Simulation summary

1. indium mononitride (space group F-43m), ε_biax = -1.6% in the (001) plane: DFT-PBEsol volume 15.3 Å³ per atom [expt.: unstrained InN (P63mc): volume 15.39 Å³/atom (diffraction)]
2. NbRuO4 (space group Cmmm), external pressure of 5 GPa: WC calculated band gap 0.00 eV
3. Mo2S3Se, sheet: DFT-r2SCAN (remark: doubtful) ionization potential 6.14 eV
4. ordered In0.5Ga0.5P (space group Pmn21): DFT-PBEsol calculated smallest direct gap 0.979 eV [expt.: In0.5Ga0.5P (alloy, F-43m): band gap 1.9 eV (298 K, direct, disordered, lattice-matched to GaAs, spectroscopic ellipsometry)]
5. lanthanum monoarsenide (space group F-43m): PBE+D3 volume 39.1 Å³ per atom [expt.: LaAs (Fm-3m): volume 29.09 Å³/atom (diffraction)]
6. ZnPbSeTe (space group R3m): DFT (LDA) volume 30.5 Å³ per atom
7. AlCuRh (space group P3m1), external pressure of 9 GPa: DFT-r2SCAN lowest optical phonon at the zone centre (negative if imaginary) 108.8 cm⁻¹
8. orthorhombic iron diselenide, +2% equibiaxial strain in (010), other strain components zero: B3LYP calculated band gap 1.91 eV [expt.: unstrained FeSe2 (Pnnm): band gap 0.9 eV]
9. Al2RuScO6 (space group R3): DFT-PBE volume 10.1 Å³ per atom
10. Al3Ag2 (space group P-3m1), -3% strain applied along the [0001] axis: EAM (force field) energy relative to the unstrained cell 5.008 meV/atom, uniaxial stress, positive in tension -2.894 GPa
11. titanium orthosilicate (space group P-421m), in the unit cell of GeSiO4: DFT-PBEsol calculated smallest direct gap 1.577 eV
12. Sc7InN8 (space group P2/m): DFT-PBE calculated band gap 0.40 eV